First-principles data

GW (G₀W₀@r²SCAN) run on BeZnSn2Sb3P in P1 finished: computed band gap E_g = 0.6 eV
HISS run on ζ′-Au5Sn, uniaxially strained by +0.75% along [0001] finished: computed band gap E_g = 0.0 eV; vs experimental value: unstrained Au5Sn (R32): band gap = 0 eV (a metal, no gap)
DD-r²SCANH run on NaLiAu2Pb2Te4 in P2, uniaxially strained by -2% along [100] finished: computed band gap E_g = 1.5 eV
HSE06 run on Ta6AlSn in Pm-3 finished: computed band gap E_g = 0.0 eV
HSE06 run on YAl3N4 in Pmm2 finished: computed band gap E_g = 3.1 eV
HISS run on TiNb2CN2 in I4/mmm finished: computed band gap E_g = 0.0 eV
HSE06 run on Sc2AlF9 in P-3m1 finished: computed band gap E_g = 9.0 eV
LDA (VWN) run on Mo2GaC in R3m finished: computed band gap E_g = 0.0 eV; vs experimental value: Mo2GaC (P63/mmc): band gap = 0 eV (a metal, no gap)
HISS+SOC run on Cu2HfSe3 in C2/m finished: computed band gap E_g = 1.5 eV
HSE06+D3(BJ) run on NbReS3Se in P3m1 finished: computed band gap E_g = 0.0 eV
QSGW run on SrPbAlTaO6 in F-43m finished: computed band gap E_g = 5.6 eV
HSE12 run on MgNi2In in P6_3/mmc finished: computed band gap E_g = 0.0 eV
HSE06 run on In2NAs in Pmc2_1 finished: computed band gap E_g = 0.0 eV
B3LYP run on cubic K2SiH6 in Fm-3m finished: computed band gap E_g = 3.8 eV
HSE06 run on Na8SF6 in R-3, in the Ag8SF6 lattice finished: computed band gap E_g = 4.0 eV
r²SCAN-L run on AlBNP in P3m1 finished: computed band gap E_g = 1.6 eV
HSE06 run on boron nitride (BN) in F-43m, strained +3% in shear between [110] and [001] finished: computed band gap E_g = 5.8 eV; vs experimental value: unstrained BN (cubic, F-43m): band gap = 6.0 eV
DD-r²SCANH run on silver aluminium diselenide (AgAlSe2) in R-3m finished: computed band gap E_g = 2.0 eV; vs experimental value: AgAlSe2 (I-42d): band gap = 2.55 eV
LDA run on GaGeP in P3m1 finished: computed band gap E_g = 0.7 eV
r2SCAN run on Sr2PtAu in P4/mmm finished: computed band gap E_g = 0.0 eV
ωB97X run on SrSnS2 in Pm, in the SrGeS2 lattice finished: computed band gap E_g = 4.9 eV
LDA (VWN) run on yttrium sesquioxide (Y2O3) in P6_3/mmc finished: computed band gap E_g = 3.3 eV; vs experimental value: Y2O3 (Ia-3): band gap = 5.6 eV (approximate value)
HSE06 run on Na5LiO6 in R32 finished: computed band gap E_g = 3.7 eV
r2SCAN run on Ta4FeCo in I422, strained +3% in shear between [110] and [001] finished: computed band gap E_g = 0.0 eV
DSH+SOC run on AlSiP in Cm finished: computed band gap E_g = 1.8 eV
rev-vdW-DF2 run on β-gallium monosulfide, uniaxially strained by +2.25% along [0001] finished: computed band gap E_g = 1.6 eV; vs experimental value: unstrained GaS (P63/mmc): band gap = 2.5 eV
r2SCAN run on Mg5Ag in R32 finished: computed band gap E_g = 0.0 eV
DSH+SOC run on MgAgAs-type TiPtGe, (110) biaxial strain, ε = +1.5% finished: computed band gap E_g = 1.2 eV
r2SCAN run on In2Ga2P3As in P3m1 finished: computed band gap E_g = 0.8 eV
OFR2 run on MoPd3 in R-3m, strained +6.75% in shear between [1-100] and [11-20] finished: computed band gap E_g = 0.0 eV
OFR2 run on Ba3FeBi2O9 in P-3m1, at 3 GPa finished: computed band gap E_g = 0.0 eV
DD-RSH-CAM run on Rb3K3OSe2 in Fmm2 finished: computed band gap E_g = 3.2 eV